DFT results

DFT (r2SCAN) gives a neutral P monovacancy (site 4 of 5) in In3Ga3P5As (P3m1, #156) (supercell of 36 atoms) a total magnetic moment per cell of 0.992 μB and a maximum local spin moment of 0.109 μB. DFT-PBEsol predicts that a neutral Pd vacancy (site 2 of 5) in ZrTi3Pd12 (P4/mmm) (32-atom cell, from the pure elements) has a ΔE_f of 2.42 eV. DFT-PBEsol gives Hf5Mn4Ga (P4/mmm, #123) an incompressibility of 160 GPa. r²SCAN+D3(BJ) predicts that a nanosheet of TaMo3ReS10 (Cm, #8) (1 monolayer) has an E_form of -0.96 eV per atom. r²SCAN+rVV10 predicts that SrPb2O2BrCl (P-1) has an E_form of -1.92 eV per atom. DFT (r2SCAN) gives a Lu atom occupying a Pb lattice site in PbSe2 (I4/mcm, #140) (6.25% Lu doping) a theoretical highest occupied to lowest unoccupied eigenvalue gap of 0.000 eV. DFT (LDA) predicts that a neutral N interstitial in Co2Sb3 (R-3c, #167) (supercell of 30 atoms) (remark: doubtful: the average over energy may be far from the value at the Fermi level itself, and can even change the other way) has an electronic density of states near the Fermi level (within about 0.4 eV) of 0.677 states/eV per atom. hybrid DFT (HSE06) predicts that the (110) surface of Fe4NiAl5 (P4/mmm) (4.0 Å film) (remark: doubtful: it includes the strain energy of another functional's geometry) has a surface energy γ of 1.00 J m⁻². SOGGA gives a Co atom occupying a Ni lattice site in hexagonal Ni3In (on 1 of 18 sublattice sites) (remark: doubtful: it includes the strain energy of another functional's geometry) a substitution energy of 0.43 eV. In experiments on undoped Lu2O3 (Ia-3), the band gap is 5.79 eV (optical spectra). DFT (r2SCAN) gives a P atom occupying an O lattice site (site 2 of 5) in B-type Lu2O3 (on 1 of 18 sublattice sites) (remark: doubtful) a theoretical maximum gap around the Fermi energy of 1.761 eV. sX-LDA predicts that a (1 0 0) slab of NaLiTe (P4/nmm, #129) (11.2 Å slab) (remark: doubtful: it includes the strain energy of another functional's geometry) has a surface energy γ of 0.45 J m⁻². rVV10 predicts that an As atom occupying a S lattice site (site 1 of 4) in Hf4S4Se3Te (P3m1, #156) (on 1 of 12 sublattice sites) has a substitution energy of 2.47 eV.